Calculations on the (010) surface of CaC2-II (space group C2/c) (6.1 Å film) with GLLB-SC yield a calculated smallest direct gap of 4.071 eV.

Calculations on MgSiN2 (space group P3m1) with DFT (r2SCAN) yield a calculated smallest direct gap of 2.163 eV. Experimentally, MgSiN2 (Pna21) has a smallest direct gap of 6.35 eV (film, optical transmittance).

With HSE06@PBE, we obtain for a (0001)-oriented ilmenite magnesium metastannate surface (4.7 Å film) a calculated smallest direct gap of 4.859 eV.

With optB88-vdW, we obtain for the (11-20) surface of Sn2SSe (space group R-3m) (8.3 Å film) a calculated smallest direct gap of 0.887 eV.